Experiment gives Ge2Sb2Te5 (metastable rock salt, Fm-3m) a work function of 5.1 eV (film, (111) face, laser photoemission). a (010)-oriented Ge2Sb2Te5 surface (Cm) (film 9.0 angstroms in thickness) was studied in optB88-vdW, where its vacuum work function equals 4.71 eV.